Simulation summary

formula, symmetry, system, method, result, experiment
C₆H₇NO₃, P2₁/m, at 3 GPa, r2SCAN+D3(BJ), volume 7.9 Å³ per atom, "C6H7NO3 (P21/m) at ambient pressure: volume 9.54 Å³/atom (200 K, diffraction)"
neptunium(III) iodide (NpI₃), P6₃/m, -, SevenNet-0+D3(BJ) (machine-learned potential), shear modulus (Hill average) 14.72 GPa; Young's modulus (Hill average) 37.13 GPa; elastic constant C11 33.02 GPa; elastic constant C12 13.46 GPa; elastic constant C13 24.54 GPa; elastic constant C33 65.64 GPa, -
CsRbNiF₅, Imm2, -, WC, theoretical band gap 1.07 eV, -
ordered SnS₀.₅Se₁.₅, P3m1, -, LDA, volume 22.7 Å³ per atom, -
BaNbAs₂, R-3m, -, HISS, density of states within about 0.2 eV of the Fermi level 0.532 states/eV per atom; mean Fermi velocity 4.430 10⁵ m/s, -
KAlTe₂, P4₂/m, -, r²SCAN, theoretical band gap 2.27 eV, -
Fe₂Al₃, I4/mmm, -, GGA-PBEsol, spin polarisation near the Fermi level -21.45 %; shear modulus (Hill average) 105.6 GPa; Young's modulus (Hill average) 261.2 GPa; elastic constant C11 277.4 GPa; elastic constant C12 132.3 GPa; elastic constant C13 114.9 GPa, -
AgHg₂InSe₄, Fmm2, -, GAM, volume 31.9 Å³ per atom, -